Q: What does r2SCAN give for KSrLa₃Te₁₀ in I4mm, tetragonal?
A: The plasmonic figure of merit −ε′/ε″ at 1064 nm is 3.26 and the polarised reflectance contrast ΔR at 1064 nm is 68 points.

Q: What does r2SCAN give for the Mg₅Ga₃ (001) surface in I4/mcm, tetragonal?
A: The work function is 3.76 eV.

Task: estimate the Boltzmann equation in PET-MAD, on a structure that the potential relaxed and DFT didn't, with Sn's mass set to 72 result for Zn₂Ga₂SnAs₄Se in I4̄m2, tetragonal (temperature: 300, mass of: Sn, mass: 72.0).
Answer: relative coherence contribution to the lattice thermal conductivity at 300 K (BTE, machine-learned potential, mass of one element modified) 1.31 %, MLP-BTE ratio of four-phonon to total scattering for heat-conducting modes at T = 300 K, with the mass of one atomic species altered 10.9 %, phonon MFP at 50% κL accumulation at 300 K from the MLIP-based BTE with the atomic mass of one element modified 93.2 nm, κ_lat(300 K) along the a axis from the BTE with MLIP force constants and mass substitution on one element 15.92 W/m-K, κL along b at 300 K (BTE, MLIP, one element's mass modified) 15.92 W/m-K and phonon thermal conductivity in the c direction at 300 K from the Boltzmann transport equation using a machine-learned interatomic potential, with one element's mass altered 9.79 W/m-K

Q: What does isotropic Eliashberg theory in r2SCAN give for CuRhSe₄ in P2₁/c, monoclinic (spin-orbit: if heavy)?
A: The r2SCAN superconducting transition temperature from isotropic Eliashberg theory including any spin-orbit correction is 0.2 K.

Q: What does r2SCAN give for LiAg₃ in Pm3̄m, cubic?
A: The magnetic moment per atom is 0.00 μ_B/atom.

Task: estimate the HSE06 result for Th3P4-type Th₃As₄.
Answer: theoretical direct band gap 0.78 eV, theoretical band gap including spin-orbit coupling 0.43 eV, ρ_calc 9.52 g/cm^3 and ΔE vs. competing phases -113 meV per atom
In the lab, Th3As4 (I-43d) shows a band gap of 0.43 eV (experimental value quoted from the Gmelin handbook).

Q: What does r2SCAN give for NaBaTa₂O₅N in P4mm, tetragonal?
A: The theoretical direct band gap is 2.26 eV.

Q: What does HSE06 give for CaTaSbO₆ in P312, trigonal?
A: The theoretical band-gap energy is 4.80 eV.

Q: What does r2SCAN, from the Fermi surface give for CuZn₃Ga₂ in P4/mmm, tetragonal?
A: The directionally averaged Drude plasma energy is 10.15 eV.

Task: estimate the anisotropic Eliashberg theory in r2SCAN result for Y₂Ta₃Ge₄ in P2₁/c, monoclinic.
Answer: anisotropic Eliashberg Tc (r2SCAN) 0.0 K

Q: What does r2SCAN give for the La₂MgO₄ (111) surface in Pbam, orthorhombic?
A: The E_surf is 0.75 J/m².

Task: estimate the anisotropic Eliashberg theory in r2SCAN result for Be₂Al in P6₃/mmc, hexagonal.
Answer: anisotropic Eliashberg Tc (r2SCAN) 7.3 K

Task: estimate the r2SCAN result for Ag₄CdP₁₂ in P2₁/c, monoclinic.
Answer: average sound velocity vm 2.77 km/s, max. P-wave velocity VP over all directions 5.52 km/s, speed of the slowest acoustic mode in its slowest direction 1.79 km/s, polycrystalline acoustic impedance 22.3 MRayl and κ_min (Cahill, 300 K) 0.70 W/m-K

Task: estimate the r2SCAN result for the MgGa₂GeN₄ (112) surface in I4̄2m, tetragonal (remark: may be polar).
Answer: E_surf 2.61 J/m²

Task: estimate the r2SCAN result for barium metasilicate in C2/c, monoclinic.
Answer: formation enthalpy -3.24 eV/atom
Experiment gives BaSiO3 (P212121) a formation enthalpy of -1610 kJ/mol.

Q: What does r2SCAN give for LiZn₃ in P3̄m1, trigonal?
A: The bulk modulus K is 64 GPa.